First-principles data

DFT (PBE) predicts that hexagonal LuFeO3 (P63cm) (-0.8% uniaxial strain along [0001]) has a lattice constant a of 6.065 Å, a lattice constant c of 11.30 Å, a density of 7.714 g/cm³, a mean distance to the nearest neighbour of 1.984 Å, a shortest distance from Lu to its first shell of neighbours of 2.224 Å and a longest distance from Lu to its first shell of neighbours of 2.344 Å. As measured, unstrained LuFeO3 (Pnma) has a density of 8.46 g/cm³ (single crystal, X-ray density, X-ray diffraction). As measured, unstrained LuFeO3 (hexagonal, P63cm) has a = 5.993, c = 11.634 Å.
PBE+D3(BJ) gives AlVO2Se2 (P-6m2) (at 6 GPa) a lattice constant a of 2.732 Å, a lattice constant c of 12.49 Å, a density of 5.508 g/cm³, a mean distance to the nearest neighbour of 2.340 Å, a shortest distance from Al to its first shell of neighbours of 2.732 Å and a longest distance from Al to its first shell of neighbours of 2.967 Å.
rev-vdW-DF2 gives epsilon-GaTe a lattice constant a of 4.109 Å, a lattice constant c of 16.78 Å, a density of 5.342 g/cm³, a mean distance to the nearest neighbour of 2.572 Å and a shortest distance from Ga to another atom of 2.450 Å. As measured, GaTe (monoclinic, C2/m) has a density of 5.44 g/cm³.
DFT (PBEsol) predicts that cristobalite-type BAsO4 has a lattice constant a of 4.522 Å, a lattice constant c of 6.814 Å, a density of 3.569 g/cm³, a mean distance to the nearest neighbour of 1.515 Å, a shortest distance from B to its first shell of neighbours of 1.473 Å and a longest distance from B to its first shell of neighbours of 1.473 Å. Measurements on it find a = 4.458, c = 6.796 Å and a density of 3.64 g/cm³ (tetragonal, 298 K).
DFT (PBE) gives wurtzite BP (-3% uniaxial strain along [11-20]) a lattice constant a of 3.185 Å, a lattice constant c of 5.310 Å, a density of 3.029 g/cm³, a mean distance to the nearest neighbour of 1.935 Å, a shortest distance from B to its first shell of neighbours of 1.935 Å and a longest distance from B to its first shell of neighbours of 1.980 Å. When unstrained BP (sphalerite, F-43m) is measured, the density is 2.9 g/cm³ (low-temperature form).
PBE+D3(BJ) gives VSn2S3Se3 (P3m1) (-1.2% uniaxial strain along [1-100]) a lattice constant a of 3.588 Å, a lattice constant c of 17.55 Å, a density of 5.236 g/cm³, a mean distance to the nearest neighbour of 2.559 Å, a shortest distance from S to its first shell of neighbours of 2.555 Å and a longest distance from S to its first shell of neighbours of 2.573 Å.
DFT (PBEsol) gives SrRuO3 (I4/mcm) (+0.75% biaxial strain in the (001) plane) a lattice constant a of 5.530 Å, a lattice constant c of 7.861 Å, a density of 6.540 g/cm³, a mean distance to the nearest neighbour of 2.088 Å, a shortest distance from Sr to its first shell of neighbours of 2.540 Å and a longest distance from Sr to its first shell of neighbours of 3.026 Å. When unstrained SrRuO3 (orthorhombic, Pnma) is measured, the density is 6.484 g/cm³.
DFT (PBEsol) gives In2GeSiO7 (Cm) (-1% uniaxial strain along [100]) a lattice constant a of 6.534 Å, a lattice constant b of 8.802 Å, a lattice constant c of 4.859 Å, a density of 5.370 g/cm³, a mean distance to the nearest neighbour of 1.764 Å and a shortest distance from In to its first shell of neighbours of 2.091 Å.
DFT (PBE) predicts that Tb3FeAlS7 (P63) has a lattice constant a of 9.631 Å and a lattice constant c of 6.140 Å.
DFT (PBE) predicts that KFe2PBr (I4mm) (at 2 GPa) has a lattice constant a of 3.614 Å, a lattice constant c of 15.11 Å, a density of 4.405 g/cm³, a mean distance to the nearest neighbour of 2.553 Å and a mean distance from the Fe site to its 2 nearest neighbours of 2.293 Å.
DFT (PBE) gives SnGe2Si2 (R3m) (at 1 GPa) a lattice constant a of 4.099 Å, a lattice constant c of 50.19 Å, a density of 4.367 g/cm³, a mean distance to the nearest neighbour of 2.454 Å, a shortest distance from Ge to its first shell of neighbours of 2.408 Å and a longest distance from Ge to its first shell of neighbours of 2.671 Å.
DFT (PBE) predicts that B1 InN has a lattice constant a of 4.708 Å, a density of 8.199 g/cm³ and a mean distance to the nearest neighbour of 2.354 Å. Experimentally, InN (wurtzite, P63mc) has a density of 6.88 g/cm³ (300 K).
DFT-LDA predicts that GdFeO3-type BiNiO3 has a lattice constant a of 5.427 Å, a lattice constant b of 7.452 Å, a lattice constant c of 5.284 Å, a density of 9.812 g/cm³, a mean distance to the nearest neighbour of 2.002 Å and a shortest distance from Bi to its first shell of neighbours of 2.306 Å.
DFT (PBE) gives rutile (TiO2) (at 7.5 GPa) a lattice constant a of 4.583 Å, a lattice constant c of 2.949 Å, a density of 4.282 g/cm³, a mean distance to the nearest neighbour of 1.947 Å, a shortest distance from O to its first shell of neighbours of 1.947 Å and a longest distance from O to its first shell of neighbours of 1.969 Å. In experiments on TiO2 (rutile, P42/mnm) at ambient pressure, a = 4.58, c = 2.95 Å and the density is 4260 kg/m³ (298 K).
PBE+D3(BJ) gives Ga2SeS (P63mc) (-1% uniaxial strain along [1-100]) a lattice constant a of 3.654 Å, a lattice constant c of 15.72 Å, a density of 4.548 g/cm³, a mean distance to the nearest neighbour of 2.401 Å, a shortest distance from Ga to its first shell of neighbours of 2.360 Å and a longest distance from Ga to its first shell of neighbours of 2.447 Å.
PBE+U predicts that MnZrSiO5 (P-1) has a lattice constant a of 5.533 Å, a lattice constant b of 5.735 Å and a lattice constant c of 7.684 Å.
DFT (PBEsol) predicts that monoclinic HfO2 (-2.4% biaxial strain in the (001) plane) has a lattice constant a of 4.956 Å, a lattice constant b of 5.033 Å, a lattice constant c of 5.363 Å, a density of 10.58 g/cm³, a mean distance to the nearest neighbour of 2.031 Å and a shortest distance from O to its first shell of neighbours of 1.995 Å. Measurements on HfO2 (P21/c) find a = 5.117, b = 5.175, c = 5.291 Å (on the paper's own axes). Measurements on unstrained HfO2 (monoclinic, baddeleyite type, P21/c) find a density of 10.108 g/cm³ (298 K, X-ray density).
DFT (PBEsol) predicts that Mn5FeSn2 (Amm2) (at 15 GPa) has a lattice constant a of 4.136 Å, a lattice constant b of 5.232 Å, a lattice constant c of 9.058 Å, a density of 9.623 g/cm³, a mean distance to the nearest neighbour of 2.449 Å and a shortest distance from Sn to its first shell of neighbours of 2.615 Å.
DFT (PBEsol) gives Ag5CuSn2 (Pmm2) (+0.75% uniaxial strain along [100]) a lattice constant a of 4.747 Å, a lattice constant b of 5.810 Å, a lattice constant c of 5.085 Å, a density of 9.948 g/cm³, a mean distance to the nearest neighbour of 2.861 Å and a shortest distance from Ag to its first shell of neighbours of 2.830 Å.
DFT (PBE) predicts that TiSnS2Se2 (Cm) (-1.2% uniaxial strain along [100]) has a lattice constant a of 12.56 Å, a lattice constant b of 7.682 Å, a lattice constant c of 7.129 Å, a density of 4.458 g/cm³, a mean distance to the nearest neighbour of 2.489 Å and a shortest distance from S to its first shell of neighbours of 2.321 Å.
DFT (PBEsol) gives FePtPd2 (Fm-3m) (at 4 GPa) a lattice constant a of 6.083 Å, a density of 13.69 g/cm³, a mean distance to the nearest neighbour of 2.634 Å, a shortest distance from Fe to its first shell of neighbours of 2.634 Å, a longest distance from Fe to its first shell of neighbours of 2.634 Å and a change in volume of -1.835 %.
r2SCAN meta-GGA predicts that W3MoGeSi7 (Amm2) has a lattice constant a of 3.225 Å, a lattice constant b of 6.457 Å, a lattice constant c of 15.70 Å, a density of 9.312 g/cm³, a mean distance to the nearest neighbour of 2.590 Å and a shortest distance from Ge to its first shell of neighbours of 2.620 Å.
DFT (PBE) gives ZrSiC2 (P63mc) a lattice constant a of 3.377 Å, a lattice constant c of 10.94 Å, a density of 4.407 g/cm³ and a mean distance to the nearest neighbour of 1.963 Å.
DFT (PBEsol) predicts that LiHfZr2 (Pmm2) (at 4.5 GPa) has a lattice constant a of 2.977 Å, a lattice constant b of 4.943 Å, a lattice constant c of 5.363 Å, a density of 7.740 g/cm³, a mean distance to the nearest neighbour of 2.977 Å and a shortest distance from Hf to its first shell of neighbours of 2.977 Å.